DFT results

Ti₃Mg₂O₈ [P6₃mc, #186] by DFT-PBEsol -> computed band gap 2.8 eV
Cr₂CN [P6̄m2, #187] by DFT-PBE -> density of states within about 0.2 eV of the Fermi level 0.489 states/eV per atom
zinc-blende AlP [F-43m], +2.4% biaxial strain in the (110) plane, other dimensions held by DFT (LDA) -> computed smallest direct gap 2.344 eV; vs measured: unstrained AlP (zincblende, F-43m): smallest direct gap 3.62 eV (298 K)
Zn₂CuMg [Fm3̄m, #225] by DFT-PBE -> computed band gap 0.0 eV
InBa₂PO₆ [P4/mmm, #123] by PET-OMAD-S (machine-learned potential) -> bulk modulus 123 GPa
LiBeP [P4/nmm], +0.5% biaxial strain in the (001) plane by DFT (r2SCAN) -> energy relative to the unstrained cell 0.358 meV/atom, mean in-plane stress, positive in tension 0.900 GPa
Al₂In₄B₂Sb₃As₅ [P1, #1] by DFT (r2SCAN) -> density 5.265 g/cm³, mean distance to the nearest neighbour 2.378 Å, lattice constant a 7.244 Å, lattice constant b 7.245 Å, lattice constant c 8.205 Å
alpha-anhydrous cadmium sulfate, -4.5% strain applied along the [001] axis by MACE-MPA-0 (machine-learned potential) -> volume 13 Å³/atom; vs measured: unstrained CdSO4 (Pmn21): volume 12.12 Å³/atom (diffraction)
Sn₅Ge₃O₈ [P4mm, #99], P4mm ordered phase, 50% dissimilar pairs by HSE06@PBE -> computed smallest direct gap 2.133 eV
AlTlHfAs₂ [P4̄m2, #115] by DFT-PBEsol -> volume 26 Å³/atom
AlGaB₃N₅ [R3m, #160], (112̄0) plane strained biaxially by +1.5% by DFT-PBEsol -> lattice constant c 35.09 Å, density 4.134 g/cm³, mean distance to the nearest neighbour 1.636 Å, shortest distance from Ga to its first shell of neighbours 1.841 Å, longest distance from Ga to its first shell of neighbours 1.919 Å, strain normal to the (11-20) plane -0.795 %
AuGa [Pnma] by DFT-PBEsol -> density of states within about 0.2 eV of the Fermi level 0.227 states/eV per atom, melting point 637.4 K; vs measured: melting point 734 K